Within DFT-r2SCAN, Ag$_3$PO$_4$ in C2, #5 is found to have a volume of 14 A^3/atom. Experimentally, Ag3PO4 (P-43n) has a volume of 13.68 Å³/atom (diffraction).
Pb2AlF7 in Cc was studied in DFT-PBE, where its computed band gap equals 4.8 eV.
Within r²SCANh, SrMg2N2 in P-3m1 is found to have a volume of 14 A^3/atom.
PbHgF$_4$ in P2$_1$/m, #11 was studied in DFT (LDA), where its formation energy equals -2.0 eV per atom.
Within DFT-HSE06, Ga$_2$SnCl$_8$ in C2/m, #12 is found to have a computed smallest valence-to-conduction band separation at the same k-point of 4.57 eV.
Within HSE06+D3, PdSeS in P2$_1$2$_1$2$_1$, #19 is found to have a volume of 20 A^3/atom.
Within DFT-r2SCAN, YMn2Co3 in P6/mmm, hexagonal is found to have a formation energy of -0.1 eV per atom.
Within DFT-r2SCAN, LaNi$_9$Si$_2$ in I4$_1$/amd, #141 is found to have a formation energy of -0.4 eV per atom.
RbMo2F6 in I-4m2 was studied in r²SCAN+U, where its theoretical density equals 3.91 g cm⁻³ and its energy above the convex hull of competing phases equals 132 meV/atom.
Within DFT-PBE, W is found to have a volume of 16 A^3/atom. Measurements on it find a volume of 15.85 Å³/atom (298 K, diffraction).
LaIr$_2$GaSn in P4/nmm, #129 was studied in DFT-PBE, where its theoretical density equals 11.40 g cm⁻³, its energy above the convex hull of competing phases equals 18 meV/atom, its cohesive energy per atom equals 5.59 eV per atom and its density of states at the Fermi level equals 0.53 per eV per atom.
LiScNi$_6$C$_2$ in Fm$\bar{3}$m, #225 was studied in DFT-PBE, where its total magnetic moment per atom equals 0.1 Bohr magnetons per atom.
Within r²SCANh, K2SrTiO4 in I-4 is found to have a formation energy of -2.7 eV per atom.
ScRuGe in P$\bar{6}$2m, #189 was studied in DFT-r2SCAN, where its theoretical density equals 7.51 g cm⁻³, its energy above the convex hull of competing phases equals -119 meV/atom, its cohesive energy per atom equals 5.58 eV per atom and its density of states at the Fermi level equals 0.28 per eV per atom.
Within DFT-PBE, Na$_4$OBr$_2$ in I4/mmm, #139 is found to have a formation energy of -1.4 eV per atom.
Within DFT-PBE, LiScNiAl3 in Cmcm is found to have a formation energy of -0.4 eV per atom.